Computed values

| formula | symmetry | case | method | remark | result | experiment |
|---|---|---|---|---|---|---|
| La4TiPS2 | P2/m, No. 10 | - | r²SCAN+D3(BJ) | doubtful: it includes the strain energy of another functional's geometry | formation enthalpy -1.38 eV atom⁻¹ | - |
| Ta6FeC3S6 | C2/m, No. 12 | - | HSE | doubtful: it includes the strain energy of another functional's geometry | formation enthalpy -0.94 eV atom⁻¹ | - |
| Hf2Nb3MoN6 | Amm2 | - | HSE | - | atomic volume 10.7 Å³/atom | - |
| In2O3 | Cmc21, No. 36 | under biaxial strain of -1.5% in the (001) plane | evGW0@r²SCAN | - | calculated minimum direct band gap 2.979 eV | unstrained In2O3 (bixbyite, Ia-3): optical gap 3.71 eV |
| seifertite (SiO2) | Pbcn, No. 60 | - | HSE | - | atomic volume 7.6 Å³/atom | SiO2 (P3221): volume 12.56 Å³/atom (diffraction) |
| CdPd2Ag | Fm-3m | - | HSE | - | density of electronic states g(E) within roughly 0.2 eV on either side of the Fermi level 0.169 states/eV per atom; mean Fermi velocity ⟨vF⟩ 10.95 10⁵ m/s | - |
| UWB4 | Cmmm, No. 65 | - | GGA-PBEsol | - | largest U–ligand distance in the first coordination shell 3.108 angstrom | - |
| VNbFe4 | F-43m, No. 216 | - | GGA-PBEsol | doubtful | lowest zone-center optical phonon frequency (negative if imaginary) 106.7 cm⁻¹ | - |
| ScTiTa2O8 | P2, No. 3 | - | r²SCAN | - | atomic volume 11.5 Å³/atom | - |
| Ca2LaRuO6 | C2/m, No. 12 | - | HSE | - | atomic volume 13.8 Å³/atom | - |
| C14H4Se12 | P-1, No. 2 | - | MS0 | doubtful: it includes the strain energy of another functional's geometry | formation enthalpy 0.48 eV atom⁻¹ | - |
| Pb2SiO4 | Pnma, No. 62 | P = 7.5 GPa | mTASK | - | calculated VBM–CBM gap 4.57 eV | - |
| Cu2AuGaSe4 | I-42m | -2% biaxial strain in the (100) plane | PET-OMat-S (machine-learned potential) | - | E(ε) − E(0) 1.922 meV per atom; average of the two in-plane principal stresses (tension taken as positive) -0.692 GPa | - |
| Pd8Sn3 | C2/m, No. 12 | - | MVS | - | calculated VBM–CBM gap 0.00 eV | - |
| NaScS2 | R-3m | +3% uniaxial strain along [11-20] | QSGW | - | calculated VBM–CBM gap 3.83 eV | - |
| NbAs | Pnma, No. 62 | - | GGA-PBEsol | - | reflectivity at 589 nm 46.48 %; real part of the complex refractive index at 589 nm 3.730; real part of the complex refractive index at 193 nm 2.075; optical constant k at λ = 193 nm 2.702 | - |
| Ni5FeCo4 | P4/mmm, No. 123 | lattice parameters set to Mn5FeCo4 values | GGA-PBEsol | - | density of electronic states g(E) within roughly 0.2 eV on either side of the Fermi level 1.773 states/eV per atom; spin polarization near the Fermi level -78.51 %; stiffness matrix element C11 111.9 GPa; stiffness matrix element C12 224.0 GPa; stiffness matrix element C13 226.5 GPa; stiffness matrix element C33 107.6 GPa | - |
| VFe3 | Pm-3m | - | MS-B86bl | doubtful | atomic volume 11.8 Å³/atom | - |
| AgAlTe2 | I-42d, No. 122 | - | GGA-PBEsol | - | harmonic mean of the directional hole effective masses 0.232 m_e | - |
| MnPd | P4/mmm, No. 123 | - | PBEsol+SOC | not the ground state | max. atomic spin moment ms 3.842 μ_B; largest magnitude of the atomic orbital moment μL 0.029 μ_B | MnPd (CuAuI type, P4/mmm): ordered moment 4.4 μB (for Mn, 298 K, neutron diffraction) |
| Mg2CdZnS4 | P3m1 | - | r²SCAN | - | atomic volume 22.5 Å³/atom | - |
| Mg2Ge3ZnS6 | P2/m, No. 10 | P = 6 GPa | GGA-PBEsol | - | atomic volume 16.8 Å³/atom | - |
| AcAgSO6 | P312 | - | GGA-PBEsol | without LO-TO splitting | highest phonon wavenumber at q = 0 (without LO–TO splitting) 727 cm⁻¹ | - |
| AlGa2N2P | Imm2 | - | GGA-PBEsol | - | Hill shear modulus 78.50 GPa; VRH Young's modulus 198.3 GPa; Poisson's ratio (Hill) 0.263; theoretical Vickers hardness (Hv, empirical model) 11.85 GPa; aggregate compressional wave velocity VP 7.318 km s⁻¹; shear sound speed (polycrystalline) 4.149 km s⁻¹ | - |